[DFT-PBEsol] HgLi₂GeS₂Se₂ in No. 42, (001) plane strained biaxially by -2%: computed energy gap = 1.15 eV
[GW (G0W0@HSE06)] zirconium platinum sulfide ZrPtS₄ in No. 10, under uniaxial strain of +1% in the [001] direction, other dimensions fixed: computed energy gap = 1.85 eV
[HSE03] TiMnIrRu in P42/mmc: computed energy gap = 0.00 eV
[DFT-HSE06] LiLa2NbO6 in P21/c: computed energy gap = 5.16 eV
[DFT-HSE06] CdK₂Cs₂AsP in No. 160: computed energy gap = 1.23 eV
[DFT-PBEsol] Cu2HgSnS4 in I-4: computed energy gap = 0.00 eV [experiment: Cu2HgSnS4 (I-42m): band gap 0.83 eV (powder, UV/Vis/NIR diffuse reflectance)]
[LDA+SOC] manganese selenide MnSe₂ in No. 164: computed energy gap = 0.00 eV
[DFT-HSE06] TlMg₂SbN₄ in No. 31, lattice fixed to that of Mg₂InSbN₄: computed energy gap = 1.88 eV
[MS-PBEl] Ta4Pt5 in I4/mmm, on the lattice of Ta4Co5: computed energy gap = 0.00 eV
[WC] Mn3SnGe2 in P6/mmm: computed energy gap = 0.00 eV
[HSE06+D3(BJ)] titanium molybdenum selenide TiMo₂Se₆ in No. 156, +3.6% shear, axes [11̄00] and [112̄0]: computed energy gap = 0.00 eV
[rev-vdW-DF2] C₂F₄ in No. 14, P = 4 GPa: computed energy gap = 5.03 eV